Calculated properties

carbon dioxide (CO$_{2}$) [R-3c], at 2 GPa | rVV10 | volume per atom: 12 Å³ per atom [measured: CO2 (Pa-3) at ambient pressure: volume 14.82 Å³/atom (150 K, diffraction)]
VNbZnO$_{6}$ [Cm], uniaxial strain ∥ [100]: -1% | DFT (r2SCAN) (remark: doubtful) | average electron effective mass: 2.46 mₑ
In$_{4}$SiS$_{3}$ [Cmmm] | PET-OMAD-S (machine-learned potential) | E − E(I4/mmm ordering): 24.96 meV/atom
Hf$_{2}$N$_{2}$Se [P6$_{3}$/mmc], (0001) biaxial strain, ε = -0.8% | PET-OMat-S (machine-learned potential) | volume per atom: 15 Å³ per atom
Ni$_{4}$PtPd$_{2}$Mn [P4/mmm] | DFT (PBEsol) | net magnetic moment μ: 0.8 μ_B/atom
weberite-type CrNiNa$_{2}$F$_{7}$, (001) biaxial strain, ε = -1% | SevenNet-l3i5+D3(BJ) (machine-learned potential) | volume per atom: 13 Å³ per atom [measured: unstrained CrNiNa2F7 (Imma): volume 12.37 Å³/atom (diffraction)]
In$_{2}$B$_{3}$N$_{4}$As [Imm2], (001) biaxial strain, ε = +3% | rev-vdW-DF2 | strain energy per atom: 19.95 meV/atom | direction-averaged in-plane stress σ$_{ip}$ (positive for tension): 8.871 GPa
Al$_{5}$As$_{3}$Se$_{3}$ [Pmm2], at 1.5 GPa | DFT (PBEsol) | volume per atom: 23 Å³ per atom
Ta$_{2}$Ti$_{2}$HfN$_{5}$ [R-3m] | DFT (r2SCAN) | volume per atom: 10 Å³ per atom
Au2Ge [Fm-3m] | WC | electronic density of states near the Fermi level (within about 0.2 eV): 0.406 states/eV per atom | mean Fermi speed: 9.909 10⁵ m/s
FeHfBC [P4/nmm] | MS2 (remark: not the ground state) | computed VBM–CBM gap: 0.0 eV
MnSrTeO$_{6}$ [P312] | SCAN+rVV10 | net magnetic moment μ: 0.3 μ_B/atom
LuSe$_{2}$ [Pmmn], uniaxial strain ∥ [100]: +3% | DFT (r2SCAN) (remark: doubtful: the cells may differ in a second way, such as a distortion that only some of them made, so their differences needn't come from the stated change) | strain energy per atom: -5.190 meV/atom | tension-positive uniaxial stress: 2.860 GPa
TiCdTeO$_{6}$ [P-31m] | SevenNet-l3i5 (machine-learned potential) | arithmetic mean of the Voigt and Reuss shear moduli: 15.88 GPa | VRH-averaged elastic modulus E: 43.75 GPa | maximum zone-centre vibrational frequency of the computational cell: 630.5 cm-1 | E − E(P312 ordering): 136.5 meV/atom | ν (Hill average): 0.377
AuMo$_{4}$GeC$_{2}$ [P-6m2], uniaxial strain ∥ [11-20]: -2.4% | HISS | computed VBM–CBM gap: 0.0 eV
Co4Pt5Zn [P4/mmm] | DFT (PBEsol) | electronic density of states near the Fermi level (within about 0.2 eV): 1.002 states/eV per atom | spin polarization around the Fermi energy: -60.35 % | maximum local spin moment: 1.851 μB | m$_{L}$ (most magnetic element): 0.087 μB | arithmetic mean of the Voigt and Reuss shear moduli: 111.3 GPa | VRH-averaged elastic modulus E: 289.2 GPa
FeSeO [P2$_{1}$/c], (100) biaxial strain, ε = +2.4% | hybrid DFT (HSE06) | strain energy per atom: 13.48 meV/atom | direction-averaged in-plane stress σ$_{ip}$ (positive for tension): 7.154 GPa
ZnAl2B6 [P63/mmc] | DFT (PBEsol) | volume per atom: 9 Å³ per atom
CaRuCuSi2 [I-4m2], -0.5% biaxial strain in the (001) plane | DFT (PBEsol) | electronic density of states near the Fermi level (within about 0.2 eV): 0.548 states/eV per atom | strain energy per atom: 0.415 meV/atom | direction-averaged in-plane stress σ$_{ip}$ (positive for tension): -0.749 GPa
W$_{5}$Mo$_{3}$ [Im-3m], at the lattice parameters of Nb$_{3}$W$_{5}$ | TM | electronic density of states near the Fermi level (within about 0.2 eV): 0.520 states/eV per atom
Mo2Co3Al [Cmmm], at 4 GPa | DFT (PBEsol) | electronic density of states near the Fermi level (within about 0.2 eV): 0.789 states/eV per atom
Mo$_{3}$NbS$_{7}$Se [P3m1] | r2SCAN+D3(BJ) | bulk modulus B$_{0}$: 58 GPa
AlPdMg$_{2}$ [P4/mmm] | DFT (r2SCAN) | volume per atom: 17 Å³ per atom
Ni$_{3}$Co$_{2}$W$_{2}$ [Cmmm], spin spiral, turn angle 120° | DFT (LDA) | net magnetic moment μ: 0.0 μ_B/atom